compound & space group & case & method & result & observed \\
\hline
C30H12O4 & P-1 & at 6 GPa & PBEsol+D3(BJ) & calculated smallest valence-to-conduction band gap at the same k-point 1.207 eV & C30H12O4 (P-1): optical gap = 2.2 eV (film, UV-vis absorption onset) \\
Pd2CuSn & P4/mmm & at 4 GPa & DFT-r2SCAN & cell parameter a 3.977 angstrom; cell length c 3.789 angstrom; calculated density 10.95 g/cm^3; mean NN distance 2.747 angstrom; distance from palladium to the closest atom in its first coordination shell 2.747 angstrom; maximum distance from Pd to its first-shell neighbors 2.812 angstrom & Pd2CuSn (cabriite) at ambient pressure: density = 10.7 g/cm³ \\
Ce4Pt3GeIn2 & Amm2 & - & DFT-PBEsol & calculated density 10.69 g/cm^3; mean NN distance 2.843 angstrom; cell parameter a 3.809 angstrom; unit cell dimension b 10.93 angstrom; cell length c 10.80 angstrom; mean bond length between the Ge site and its 9 nearest neighbours 2.989 angstrom & - \\
Mo2TaSi2C5 & P3m1 & - & SevenNet-l3i5 (machine-learned potential) & bulk modulus K 204 GPa & - \\
Zn3Pd2Y & P6/mmm & - & DFT (LDA) & density of states N(E) averaged over approximately EF ± 0.2 eV 0.555 states/eV per atom & - \\
hafnium titanate (HfTiO4) & Pm & on the lattice of HfZrO4 & DFT (LDA) & calculated energy gap 2.14 eV & HfTiO4 (orthorhombic, Pbcn): optical gap = 3.42 eV (nanostructure, nanocrystalline sputtered film, allowed indirect transition, optical transmission) \\
TaW6Ru & P4/mmm & - & vdW-DF3-opt1 & E_form 0.04 eV/atom & - \\
ZrCoGe & Pnma & +1% uniaxial strain along [010] & DFT-r2SCAN & volume 15.4 Å^3/atom & - \\
HfSr3GeO7 & I4mm & - & DFT-r2SCAN & calculated density 6.402 g/cm^3; mean NN distance 2.101 angstrom; cell parameter a 4.006 angstrom; cell length c 20.23 angstrom; mean bond length between the Ge site and its 6 nearest neighbours 1.950 angstrom & - \\
silver dicyanamide (AgC2N3) & Pnma & at 2 GPa & DFT-r2SCAN & maximum distance from C to its first-shell neighbors 1.286 angstrom; relative volume variation -9.023 % & - \\
RhRuZrMg & P-42m & - & DFT-HSE06 & density of states N(E) averaged over approximately EF ± 0.4 eV 0.380 states/eV per atom & - \\
Ni4CuCo3 & P4/mmm & - & SevenNet-0 (machine-learned potential) & C44 78.67 GPa; Poisson's ratio (Hill) 0.366; isotropic aggregate VP 5.526 km s⁻¹; transverse elastic wave velocity in the polycrystal 2.538 km s⁻¹; ΘD (elastic) 380.9 K & - \\
NiRuIrSi3 & Pm & - & MACE-MPA-0 (machine-learned potential) & volume 12.9 Å^3/atom & - \\
CoLaGe & I4_1md & - & r2SCAN+rVV10 & volume 20.6 Å^3/atom & CoLaGe (P4/nmm): volume = 20.60 Å³/atom (diffraction) \\
WHfO4 & P4/nmm & -1% biaxial strain in the (001) plane & DFT-r2SCAN & volume 10.1 Å^3/atom & - \\
aluminum telluride (Al2Te3) & Imm2 & - & TASK & hole effective mass mh* harmonically averaged over directions 0.733 mₑ & - \\